| compound | space group | system | theory | remark | result | experimental value |
|---|---|---|---|---|---|---|
| BaLa2NiO5 | P-421m | - | r2SCAN+U+rVV10 | - | volume per atom 15.2 Å³/atom | - |
| Mg25Al2O28 | R-3m | - | a hybrid's calculation of manganese's light (HSE06 ΔSCF on r2SCAN+U's structure, scaled to measurement) | - | emission energy E_em of Mn²⁺ 1.94 eV | - |
| Sr2BeO3 | Cmce | (011) face | r2SCAN+rVV10 | - | surface energy σ 0.96 J/m^2 | - |
| W31N48 | P-31m | - | BEEF-vdW | - | E_f -0.28 eV atom⁻¹ | - |
| V7S8 | C2/m | - | HSE06 | - | calculated bandgap energy 0.73 eV | - |
| Tm2GaSiSe4 | P-3m1 | - | r²SCAN | - | G-modulus 14 GPa; elastic modulus (E) 35 GPa | - |
| LuAg3Sb2S6 | R3 | - | r2SCAN+rVV10 | - | net magnetization 0.00 μ_B/atom | - |
| ordered BeTe0.25Se0.75 | P3m1 | - | r2SCAN+rVV10 | - | calculated minimum direct energy gap 2.57 eV | - |
| Li2CuVS4 | I-42m | (100) face | r²SCAN | - | surface energy σ 0.31 J/m^2 | - |
| MnSi | Pnma | - | r²SCAN | - | K_0 100 GPa | MnSi (P213): bulk modulus 164 GPa |
| NiRu3Os6Cu6Zn2H2 | P3m1 | - | r²SCAN | - | D_calc 13.89 g/cm^3; energy relative to competing phases 84 meV/atom; cohesive energy per atom 5.12 eV atom⁻¹; DOS at E_F 0.48 per eV per atom | - |
| La5Sn3C | P63/mcm | (10-11) face | r²SCAN | - | surface energy σ 0.83 J/m^2 | - |
| ternary skutterudite Rh2Ge3Se3 | - | - | HSE06 | - | calculated minimum direct energy gap 1.02 eV | - |
| ZnAl2Te2Se2 | C2 | (100) face | r2SCAN+rVV10 | - | surface energy σ 0.61 J/m^2 | - |
| K2MgSiS4 | Fddd | - | r2SCAN+rVV10 | - | E_f -1.38 eV atom⁻¹ | - |
| WRe2Rh3 | Pmma | - | r²SCAN | - | K_0 341 GPa | - |
| CaInTe2 | P4/mmm | (111) face | r2SCAN+rVV10 | - | surface energy σ 0.53 J/m^2 | - |
| Li17MnTiTa17O36 | Cm | - | r²SCAN | - | energy relative to competing phases 20 meV/atom | - |
| MgGeV2O8 | C2/m | (112) face | r²SCAN | - | surface energy σ 0.64 J/m^2 | - |
| Ag5Ta4O12 | F-43m | - | r²SCAN | - | E_f -2.02 eV atom⁻¹ | - |
| Zr2SnO5 | P21/c | - | HSE06 | - | E_f -2.99 eV atom⁻¹ | - |
| Cs4NaSnWO3F9 | R3m | (11-20) face | r²SCAN | - | surface energy σ 0.34 J/m^2 | - |
| Fe3Co | P4/mmm | (310) face | r²SCAN | - | surface energy σ 2.78 J/m^2 | - |
| Ca7Ta8O27 | R3m | - | HSE06 | - | D_calc 6.32 g/cm^3; energy relative to competing phases 76 meV/atom | - |
| NaAlC | P4/nmm | - | HSE06 | - | calculated minimum direct energy gap 3.01 eV | - |
| Ca2BiSbO6 | R3 | - | r²SCAN | - | G-modulus 54 GPa; elastic modulus (E) 140 GPa | - |
| SrMgTe2 | P2/m | - | r2SCAN+rVV10 | - | volume per atom 35.4 Å³/atom | - |
| TiTaAuB | Cmcm | - | r²SCAN | with spin-orbit coupling | energy relative to competing phases 46 meV/atom | - |
| AgIn2AlSb2Te2 | P-4m2 | - | r2SCAN+rVV10 | - | K_0 48 GPa | - |
| HgBeSiO4 | I-4 | - | r²SCAN | - | volume per atom 11.7 Å³/atom | - |
| HfTiWC3 | Imm2 | - | r²SCAN | - | E_f -0.67 eV atom⁻¹ | - |
| Mg2ZnO3 | C2/m | (131) surface | r²SCAN | - | surface energy σ 1.00 J/m^2 | - |